Ti4Si3Ge in P2/m by SevenNet-l3i5 (machine-learned potential) (remark: doubtful) → E_f -0.53 eV atom⁻¹
GaAlNP in P3m1, (0001)-plane biaxial strain: +1.6% by PBE → elastic strain energy 5.374 meV per atom, mean in-plane stress σ∥ (positive = tensile) 3.346 GPa
AlTaO4 in Pc by PBEsol → volume per atom 9.7 Å³/atom [observed: AlTaO4 (C2/m): volume 11.73 Å³/atom (diffraction)]
Li2PbSn in P4/mmm, uniaxial strain ε = -3% along [110] by PBE (remark: doubtful: the k-mesh, or the interpolation on it, may be too coarse) → density of states within about 0.2 eV of the Fermi energy 0.391 states/eV per atom, Fermi-surface average of vF 9.554 10⁵ m/s
Ga2AlP3 in P3m1 by LDA → crystallographic density Dx 3.635 g cm⁻³, mean distance to the closest neighbouring atom 2.338 Å, lattice constant a 3.811 Å, unit cell dimension c 18.84 Å, mean distance between the phosphorus site and the 4 closest atoms 2.341 Å
A-lanthanum oxide, (10-10)-plane biaxial strain: +0.75% by PBEsol → theoretical electronic band gap 3.77 eV [observed: unstrained La2O3 (P-3m1): band gap 5.34 eV (optical spectra)]
TaSiC2 in P3m1 by LAK → density of states within about 0.2 eV of the Fermi energy 0.237 states/eV per atom
CdHgSeTe in P3m1, -1% biaxial strain in the (0001) plane by r2SCAN → theoretical electronic band gap 0.00 eV